Computed values

| Compound | Symmetry | Case | Method | Result | expt. |
|---|---|---|---|---|---|
| Ge4S2SeTe | Cm | - | DFT-HSE06 | theoretical lowest direct bandgap 0.709 eV | - |
| HgSn₂Pb₂Se₅ | Cm | - | BEEF-vdW | theoretical lowest direct bandgap 0.648 eV | - |
| AlBa₃O₄F | I4/mcm | - | DD-r2SCANH | theoretical lowest direct bandgap 6.869 eV | - |
| AlZn2SbSO5 | P1 | on the lattice of ScZn2SbSO5 | PBE0 | theoretical lowest direct bandgap 2.431 eV | - |
| YGaF6 | Fm-3m | +2% biaxial strain in the (001) plane | GLLB-SC | theoretical lowest direct bandgap 11.44 eV | - |
| R-diniobium pentoxide | - | -1% uniaxial strain along [010] | GW (G0W0@r2SCAN) | theoretical lowest direct bandgap 4.480 eV | unstrained Nb2O5 (orthorhombic, Pbam): band gap = 3.5 eV |
| SnScIO₆ | P312 | +2.4% biaxial strain in the (0001) plane, other dimensions held | DFT-HSE06 | theoretical lowest direct bandgap 2.458 eV | - |
| CdSiBr₆ | R-3 | - | r2SCAN+rVV10 | theoretical lowest direct bandgap 1.637 eV | - |
| hexagonal WSi2 | P6222 | +0.5% uniaxial strain along [1-100] | DFT-HSE06 | theoretical lowest direct bandgap 1.162 eV | - |
| trirutile magnesium ditantalate | - | -0.8% uniaxial strain along [110] | DFT-HSE06 | theoretical lowest direct bandgap 4.529 eV; E_strain 0.861 meV/atom; uniaxial tensile stress (negative in compression) -3.047 GPa | unstrained MgTa2O6 (P42/mnm): band gap = 4.28 eV (absorption edge in optical transmission) |
| B2BrI5 | Pm | at 4 GPa | B1WC | theoretical lowest direct bandgap 3.195 eV | - |
| lead metaantimonate | C2/m | - | HSEsol | theoretical lowest direct bandgap 3.744 eV; hole conductivity effective mass (directional harmonic mean) 1.124 m_0; VRH shear modulus G 47.53 GPa; Young's modulus E in the Hill approximation 122.8 GPa; Poisson's ratio (Hill) 0.292; longitudinal sound velocity vl (polycrystalline) 4.882 km s⁻¹ | - |
| gallium mononitride | P4₂/mnm | at 8 GPa | DFT-HSE06 | theoretical lowest direct bandgap 3.464 eV | GaN (wurtzite, P63mc) at ambient pressure: band gap = 3.42 eV |
| SrBa₂B₂O₆ | R-3m | - | HISS | theoretical lowest direct bandgap 6.017 eV | - |
| Sn3S2Se4 | P-3m1 | +1.5% biaxial strain in the (0001) plane | r2SCAN+D3(BJ) | theoretical lowest direct bandgap 1.366 eV | - |
| CaMgCd₂Se₄ | P2/m | - | M06-SX | theoretical lowest direct bandgap 1.873 eV | - |
| digallium trisulfide | R-3c | - | CAM-B3LYP | theoretical lowest direct bandgap 4.157 eV | Ga2S3 (Cc): band gap = 2.8 eV |
| CuAgNa₂Te₂ | P-6m2 | - | GW (G0W0@HSE06) | theoretical lowest direct bandgap 1.448 eV | - |
| Ca₂Ba₂O₂SeTe | P3m1 | - | optB88-vdW | theoretical lowest direct bandgap 2.133 eV | - |
| LiYPtPb | F-43m | - | DFT-HSE06 | theoretical lowest direct bandgap 0.787 eV | - |
| GaAl₂As₂Bi | I-4m2 | on the lattice of GaAl2As2Sb | M06 | theoretical lowest direct bandgap 1.596 eV | - |
| SrCa₄O₅ | I4/m | - | AM05 | theoretical lowest direct bandgap 3.502 eV | - |
| Al2CS | I-42d | - | evGW0@r2SCAN | theoretical lowest direct bandgap 2.729 eV | - |
| BiNaK₂ | P6₃/mmc | -2% biaxial strain in the (0001) plane | r2SCANh | theoretical lowest direct bandgap 0.699 eV | - |
| In5AlP4As2 | P3m1 | on the lattice of In5AlP4Sb2 | HSE12s | theoretical lowest direct bandgap 0.654 eV | - |
| NaCl-type sodium bromide | - | -2% uniaxial strain along [110] | HSE06@PBE | theoretical lowest direct bandgap 5.284 eV | unstrained NaBr (NaCl structure, Fm-3m): band gap = 7.5 eV (approximate value) |
| TiCdLiNaO₄ | I-4 | +3% biaxial strain in the (001) plane | M08-SO | theoretical lowest direct bandgap 7.841 eV | - |
| Mo3S5Se | R3 | on the lattice of Zr3S5Se | DFT (LDA) | theoretical lowest direct bandgap 0.407 eV | - |
| Sr₃BaCl₄I₄ | I4mm | on the lattice of BaSr3Cl4Br4 | DFT-HSE06 | theoretical lowest direct bandgap 3.561 eV | - |
| Al₄PAs₃ | R3m | +1% biaxial strain in the (0001) plane | DFT-HSE06 | theoretical lowest direct bandgap 2.736 eV | - |
| Al₂Ga₄N₃P₃ | P3m1 | - | HISS | theoretical lowest direct bandgap 0.561 eV; hole conductivity effective mass (directional harmonic mean) 0.325 m_0 | - |
| InGaSSe | P3m1 | +1.5% biaxial strain in the (0001) plane | PBEsol+D3(BJ) | theoretical lowest direct bandgap 0.436 eV | - |